PBEsol+D3(BJ) gives rhombohedral Ga₇PAs₆ in R3, #146 (remark: doubtful: it includes the strain energy of another functional's geometry) an E_f of -0.28 eV per atom.

vdW-DF-C09 gives Ga2ScB3P6 in P3m1 (on the lattice of Ga2AlB3P6) an electronic density of states near the Fermi level (within about 0.4 eV) of 0.341 states/eV per atom.

LDA predicts that rhombohedral WSTe in R3m, #160 (under biaxial strain of +0.5% in the (0001) plane) has a theoretical direct band gap of 1.404 eV.

SevenNet-l3i5 (machine-learned potential) predicts that monoclinic Ti₆CP₅ in P2/m, #10 has a mean atomic volume of 14.6 Å^3/atom.

PBE predicts that trigonal ZrSiC₂ in P3m1, #156 (uniaxially strained by +2% along [1-100]) has a mean atomic volume of 13.6 Å^3/atom.

PBE+U gives tetragonal Mg₂MnAs₂O₉ in I4cm, #108 a total magnetic moment per atom of 0.21 Bohr magnetons per atom.

r2SCAN predicts that cubic Zr₆PtZn in Pm-3, #200 has an electronic density of states near the Fermi level (within about 0.2 eV) of 1.173 states/eV per atom.

r2SCAN gives cubic Na₂TaNbO₆ in Fm-3m, #225 (uniaxially strained by +1% along [110]) a ρ_calc of 5.589 g cm⁻³, an average nearest-neighbour interatomic distance of 2.135 Å, a distance from niobium to the closest atom in its first coordination shell of 1.971 Å, a longest Nb–X distance (X = first-shell neighbor) of 1.978 Å and a mean lateral strain ε_lat of -0.295 %.

GFN1-xTB (tight binding) predicts that W7Ta in C2/m has a mean atomic volume of 16.6 Å^3/atom.

MACE-MPA-0 (machine-learned potential) gives trigonal Ge₃S₂Se in P-3m1, #164 a bulk elastic modulus of 67 GPa.

AM05 predicts that zinc-blende SiGe in F-43m has a theoretical bandgap of 0.54 eV. Experiment gives Si0.5Ge0.5 (alloy, amorphous) an optical gap of 1.43 eV (film, hydrogenated a-Si,Ge:H, about 50 at.% Ge, magnetron sputtered, Tauc plot).

PBE+U predicts that KMnAlF6 in Imma has an E_f of -3.43 eV per atom.

PBE gives orthorhombic Si₃Ge₂C₃ in Cmm2, #35 (under biaxial strain of -0.75% in the (001) plane) a strain energy of 1.388 meV/atom and an average in-plane stress (tensile positive) of -2.151 GPa.

GW (G₀W₀@PBE) predicts that HfSiO4 in F-43m has a theoretical bandgap of 7.03 eV. Measurements on HfSiO4 (amorphous) find a band gap of 6.0 eV.

PBEsol predicts that NbFe6Ge6 in P6/mmm has a mean atomic volume of 12.8 Å^3/atom. Experimentally, it has a volume of 13.40 Å³/atom (diffraction).

PBEsol+U predicts that rhombohedral NaCrSe₂ in R-3m, #166 has a mean atomic volume of 20.8 Å^3/atom. As measured, it has a volume of 20.50 Å³/atom (300 K, diffraction).